* ZrSi2O6 [C222], +2.4% biaxial strain in the (001) plane: PBEsol cell volume per atom 17.4 Å³ per atom
* SrAg4PBi [R3m]: SevenNet-0 (machine-learned potential) cell volume per atom 23.0 Å³ per atom
* Cs2PbSnBr6 [P4/mmm], +3.6% uniaxial strain along [100]: PBE cell volume per atom 43.4 Å³ per atom
* AlGaB2N4 [Cm]: r²SCAN+D3(BJ) cell volume per atom 8.2 Å³ per atom
* beta-SnSe [Cmcm], -1% biaxial strain in the (010) plane: LDA cell volume per atom 25.0 Å³ per atom [observed: unstrained SnSe (Fm-3m): volume = 27.27 Å³/atom (diffraction)]
* SiSn [R3m]: MACE-MPA-0 (machine-learned potential) cell volume per atom 27.5 Å³ per atom
* InGa3N4 [Cm]: GFN1-xTB (tight binding) cell volume per atom 13.9 Å³ per atom
* AlMo3 [R-3m]: EAM (force field) cell volume per atom 16.1 Å³ per atom
* Au2Th [P6/mmm]: MACE-MPA-0 (machine-learned potential) cell volume per atom 23.0 Å³ per atom [observed: volume = 22.25 Å³/atom (diffraction)]
* AgAuPt2 [C2/m]: PBEsol cell volume per atom 15.8 Å³ per atom
* TiHfSr2O6 [Fm-3m], +0.8% biaxial strain in the (111) plane: PBE cell volume per atom 13.3 Å³ per atom
* GaInSbCl [P3m1], at 3 GPa: vdW-DF-C09 cell volume per atom 23.3 Å³ per atom
* rock-salt LaN: r²SCAN cell volume per atom 18.6 Å³ per atom [observed: volume = 18.62 Å³/atom (diffraction)]
* HgCd5Se6 [Cm], +2.4% uniaxial strain along [100]: PBEsol cell volume per atom 28.6 Å³ per atom
* fluorite CaF2: PBE+D3 cell volume per atom 13.8 Å³ per atom [observed: volume = 13.59 Å³/atom (diffraction)]
* Sc3B5N8 [P3m1]: r²SCAN+D3(BJ) cell volume per atom 10.0 Å³ per atom